First-principles data

PbBrCl (space group Cmmm) by DFT (LDA) -> average electron effective mass 0.29 mₑ
ZnO (space group R3m) by DFT (PBEsol) -> hole eff. mass (directional harmonic avg.) 0.384 mₑ; vs lab value: ZnO (P63mc): hole mass = 0.59 m_e (overall value)
CuSiS2Se (space group C2/m), (001) in-plane biaxial strain of +3.6% by r²SCAN+rVV10 -> largest Se–ligand distance in the first coordination shell 2.445 Å
TiHf5C2N4 (space group C2/m), (001) in-plane biaxial strain of +1% by PET-MAD-S 1.6 (machine-learned potential) -> volume 11.8 Å3/atom
Pt4Ni5 (space group C2/m), spins ferromagnetic by DFT (PBEsol) -> volume 12.6 Å3/atom
ZnS (space group P63mc) by HSE06@PBE -> calculated band gap 3.32 eV; vs lab value: ZnS (phase not stated): band gap = 3.6 eV (300 K)
Ag2GeSiTe4 (space group Fmm2), ε_[001] = -1%, uniaxial by hybrid DFT (HSE06) -> calculated direct gap Eg,dir 0.642 eV
C4H9N5 (space group C2/c), -1% biaxial strain in the (001) plane by DFT (r2SCAN) -> average electron effective mass 4.01 mₑ
TaCoPd6 (space group P-6m2), on the lattice of TaNbPd6 by hybrid DFT (HSE06) (remark: doubtful: the run may have ended in a false, metastable or unconverged electronic or spin state) -> DOS within ~0.2 eV of EF 0.423 states/eV per atom, electron spin polarization in an energy window around EF -38.07 %
Pb5SnS3Te3 (space group P3m1) by GW (G₀W₀@r²SCAN) -> strong optical absorption onset E_onset at 10 μm⁻¹ 1.619 eV, optical reflectance for 589 nm light 55.42 %, real refractive index (589 nm) 6.154, imaginary refractive index (589 nm) 2.011, real refractive index (193 nm) 1.026, imaginary refractive index (193 nm) 1.581
Ti3SnO8 (space group P2), +1.5% uniaxial strain along [100] by GLLB-SC (remark: doubtful) -> hole eff. mass (directional harmonic avg.) 3.038 mₑ
L10 PtFe by DFT (LDA) -> DOS within ~0.2 eV of EF 0.766 states/eV per atom, ⟨vF⟩ 4.354 10⁵ m/s, electron spin polarization in an energy window around EF -13.73 %, maximum spin magnetic moment on a single atom 2.694 μ_B; vs lab value: ordered moment = 2.8 μB (for Fe, by neutron diffraction, on a bulk sample)